trigonal Pd3TeSe5 [P3m1, no. 156] was studied in r2SCAN+D3(BJ), where its density of states within about 0.2 eV of the Fermi level equals 0.424 states/eV per atom.
Within DFT (PBEsol), Hg4SSe2Te [R3m] is found to have a volume of 29.3 Å³ per atom.
AsSCl [P21/m] was studied in r2SCAN+D3(BJ), where its hole mass (harmonic mean over directions) equals 1.240 m_e.
orthorhombic CuNiRuTa [Pmmm, no. 47] was studied in r2SCAN+rVV10, where its volume equals 13.1 Å³ per atom.
Within r2SCAN+rVV10, hexagonal chromium ditelluride (CrTe2) [P6_3/mmc, no. 194] (remark: not the ground state; doubtful; without LO-TO splitting) is found to have a highest zone-center phonon frequency of 341 cm⁻¹.
Sr2OBrI [C2/m] was studied in AM05, where its calculated band gap equals 3.55 eV.
Within r2SCAN meta-GGA, tetragonal BiIn4Sb2Se [I-42m, no. 121] ((100) biaxial strain, ε = +1%) is found to have a volume of 36.2 Å³ per atom.
Within WC, trigonal Si5C [P3m1, no. 156] (fixed Ge5C cell) is found to have a density of states within about 0.2 eV of the Fermi level of 0.064 states/eV per atom.
tetragonal dilithium oxide (Li2O) [P4_2/mnm, no. 136] ((110) biaxial strain, ε = -2.4%) was studied in HSE06+BSE, where its binding energy of the lowest direct exciton equals 0.667 eV and its refractive index at 589 nm with excitons equals 1.844. In experiments on unstrained Li2O (Fm-3m), the refractive index is 1.644 (at 589 nm, handbook value).
orthorhombic AgLa2Mg3 [Pmm2, no. 25] was studied in HSE03, where its volume equals 27.4 Å³ per atom.
tetragonal CuZr2Sc2 [I4/mmm, no. 139] was studied in r2SCAN meta-GGA, where its resistivity times mean free path, ρλ (along c) equals 14.18 10⁻¹⁶ Ω m².
monoclinic NbCuO3 [C2/m, no. 12] was studied in r2SCAN meta-GGA (remark: doubtful), where its static dielectric constant equals 18.3.
Within DFT (PBEsol), tetragonal NbFr2SeBr5 [I4mm, no. 107] is found to have a static dielectric constant of 7.7.
BaCaCu4Si4 [Cmmm] was studied in MACE-MPA-0 (machine-learned potential), where its lowest optical phonon at the zone centre (negative if imaginary) equals 62.20 cm⁻¹.
orthorhombic Ti3O [Cmmm, no. 65] was studied in r2SCAN meta-GGA, where its volume equals 13.4 Å³ per atom. In the lab, Ti3O (P-31c) shows a volume of 13.72 Å³/atom (diffraction).
Within HSE06 hybrid DFT, monoclinic YLaK2O4 [P2/m, no. 10] is found to have a volume of 17.3 Å³ per atom.
monoclinic SnSi6C [Pm, no. 6] ((100) biaxial strain, ε = -1.5%) was studied in DFT (PBEsol) (remark: without LO-TO splitting), where its highest zone-center phonon frequency equals 744 cm⁻¹.
Within r2SCAN+D3(BJ), monoclinic Sn3S2Se4 [Cm, no. 8] ((001) biaxial strain, ε = +0.5%) is found to have a calculated smallest direct gap of 1.087 eV.
Within DFT (PBEsol), tetragonal KCsTe [P4_2/mmc, no. 131] is found to have an elastic constant C13 of 8.68 GPa, an elastic constant C33 of 19.68 GPa, an elastic constant C44 of 3.21 GPa, a Poisson's ratio (Hill average) of 0.349, a longitudinal speed of sound in a polycrystal of 2.375 km/s and a transverse speed of sound in a polycrystal of 1.144 km/s.
Within MACE-MPA-0 (machine-learned potential), tetragonal Ga3PdIr2 [P4/mmm, no. 123] is found to have a lowest optical phonon at the zone centre (negative if imaginary) of 40.79 cm⁻¹.
trigonal SnPb5S5Te [P3m1, no. 156] was studied in optB88-vdW, where its formation energy equals -0.60 eV per atom.
Within r2SCAN meta-GGA, NaSe3 [Imm2] is found to have a density of states within about 0.2 eV of the Fermi level of 0.306 states/eV per atom and a mean Fermi velocity of 4.616 10⁵ m/s.
Within r2SCAN+D3(BJ), orthorhombic AgNCO [Cmcm, no. 63] is found to have a formation energy of 0.34 eV per atom.
Within PET-OMat-S (machine-learned potential), tetragonal GaRh2Zr [I4/mmm, no. 139] is found to have a lowest optical phonon at the zone centre (negative if imaginary) of 138.9 cm⁻¹.
Ti3CoIr2Al6 [Cmmm] was studied in DFT (PBEsol), where its density of states within about 0.4 eV of the Fermi level equals 0.665 states/eV per atom.
Within BEEF-vdW, monoclinic Pd4Ge [P2/m, no. 10] is found to have a density of states within about 0.4 eV of the Fermi level of 0.516 states/eV per atom.
Within r2SCAN+SOC, antiperovskite Mn3ZnN [Pm-3m] is found to have a density of states within about 0.2 eV of the Fermi level of 0.349 states/eV per atom, a largest spin moment on one atom of 3.500 μB and a largest orbital moment on one atom, in size of 0.006 μB. Experiment gives it an ordered moment of 1 μB (cubic, for Mn, 4.2 K, Mn II site).
Ga2AlP2As [I-4m2] was studied in HSE06 hybrid DFT, where its calculated smallest direct gap equals 2.273 eV.
Within HISS, tetragonal CuAg2Nb [P4/mmm, no. 123] is found to have a calculated band gap of 0.00 eV.
ScNbO4 [C2/c] was studied in r2SCAN meta-GGA, where its highest zone-centre vibration of the computed cell equals 807.4 cm⁻¹.
Within r2SCAN+D4, monoclinic Bi3SbTe4Br4 [Cm, no. 8] (remark: doubtful: it includes the strain energy of another functional's geometry) is found to have an energy of mixing from SbTeBr and BiTeBr in the P21/m structure of -1.584 meV/atom.
SrNiZnAl2 [I4mm] (on the lattice of SrPtZnAl2) was studied in HSE06 hybrid DFT (remark: without LO-TO splitting), where its highest zone-center phonon frequency equals 267 cm⁻¹.